Q: What does r²SCAN give for the Y-Co-Ga compound YCoGa₅ [P4/mmm, no. 123] (pressure: 3 GPa)?
A: The density of states within about 0.2 eV of the Fermi level is 0.241 states/eV per atom.

Task: estimate the r²SCAN result for PbHfO₃ (lead hafnium oxide) [Amm2, no. 38] (biaxially strained by +2.4% in the (100) plane, cell otherwise fixed).
Answer: hole mass (harmonic mean over directions) 0.631 m_e, energy relative to the unstrained cell 15.78 meV/atom and mean in-plane stress, positive in tension 7.104 GPa

Task: estimate the GGA-PBEsol result for KBe2BO3F2 [R32] (started as C2).
Answer: density 2.397 g/cm³, mean distance to the nearest neighbour 1.598 Å, lattice constant a 4.432 Å, lattice constant c 18.80 Å and shortest distance from Be to another atom 1.531 Å
In experiments on it, the density is 2.4 g/cm³ (single crystal) and a = 4.427, c = 18.744 Å (diffraction).

Q: What does LDA give for WS2 [P63/mmc] (+3% uniaxial strain along [1-100])?
A: The lowest optical phonon at the zone centre (negative if imaginary) is 33.45 cm⁻¹.